Computed values

Mg2Zn2Nb2O9 (P-3c1), no spin
functional: r2SCAN+rVV10
volume: 11 Å³/atom

CsBe₂BO₃F₂ (R32)
functional: r2SCAN+rVV10
volume: 13 Å³/atom
experiment: volume 13.58 Å³/atom (293 K, diffraction)

Ba₄Sb₂O (I4mm)
functional: r2SCAN+rVV10
volume: 36 Å³/atom
experiment: Ba4Sb2O (I4/mmm): volume 33.55 Å³/atom (diffraction)

ZrSiTe (P4/nmm)
functional: DFT (PBEsol)
volume: 21 Å³/atom
experiment: volume 21.66 Å³/atom (295 K, diffraction)

TaCsTe₃ (P6₃/mmc)
functional: optB86b-vdW
volume: 35 Å³/atom

AcBaTe₂F₃ (P4mm)
functional: r2SCAN+rVV10
volume: 25 Å³/atom

Tl₅S₂I (I4/mcm)
functional: r2SCAN meta-GGA
volume: 32 Å³/atom

RhSrIO₆ (P312)
functional: r2SCAN+rVV10
volume: 14 Å³/atom

Tl₂BH₄Br (R3m)
functional: r2SCAN+rVV10
volume: 19 Å³/atom

Sr2BiTaO6 (P21/c)
functional: r2SCAN meta-GGA
volume: 15 Å³/atom

KMg2Cd2As3 (R-3m)
functional: r2SCAN meta-GGA
volume: 26 Å³/atom

Pb₂CaSrTe₄ (P4/mmm)
functional: r2SCAN meta-GGA
volume: 35 Å³/atom

Cu₂SiSe₃ (Cc)
functional: HSE06 hybrid DFT
volume: 21 Å³/atom

RbGeBrF₃ (Cm)
functional: r2SCAN meta-GGA
volume: 22 Å³/atom

WCaBa₂O₆ (Fm-3m)
functional: r2SCAN meta-GGA
volume: 15 Å³/atom
experiment: WCaBa2O6 (I4/m): volume 14.81 Å³/atom (diffraction)

GaTlAs₂ (I-42d)
functional: r2SCAN+rVV10
volume: 26 Å³/atom

PbAgF₃ (R3c)
functional: r2SCAN+rVV10
volume: 15 Å³/atom

Th3In (P4122)
functional: r2SCAN meta-GGA
volume: 30 Å³/atom

In2SnI4 (Pbam)
functional: r2SCAN+rVV10
volume: 41 Å³/atom

orthorhombic perovskite NbRbO₃
functional: r2SCAN meta-GGA
volume: 14 Å³/atom
experiment: volume 13.63 Å³/atom (300 K, diffraction)

SrTeO₃ (Cc), no spin
functional: r2SCAN meta-GGA
volume: 18 Å³/atom
experiment: SrTeO3 (C2): volume 17.89 Å³/atom (295 K, diffraction)

AlMoB MAB phase
functional: r2SCAN meta-GGA
volume: 12 Å³/atom
experiment: volume 11.61 Å³/atom (diffraction)

HgCaNa (Pnma)
functional: DFT (PBEsol)
volume: 28 Å³/atom

Ba₂BrF₂ (P4mm)
functional: optB86b-vdW
volume: 29 Å³/atom